{"compound": "GdIr2KSe6", "space_group": "P4/mmm", "method": "PET-OMat-S (machine-learned potential)", "single-crystal elastic constant C44 [GPa]": 12.04, "isotropic Poisson ratio (VRH)": 0.393, "longitudinal sound speed in the polycrystalline material [km/s]": 3.756, "transverse acoustic velocity v_T in polycrystalline form [km/s]": 1.577, "θ_D from elastic constants [K]": 184.5}
{"compound": "L10 FeNi", "system": "+0.75% uniaxial deformation along [001]", "method": "CHGNet 0.3.0 (machine-learned potential)", "atomic volume [A^3/atom]": 11.2, "observed": "unstrained FeNi (P4/mmm): volume = 11.49 Å³/atom (diffraction)"}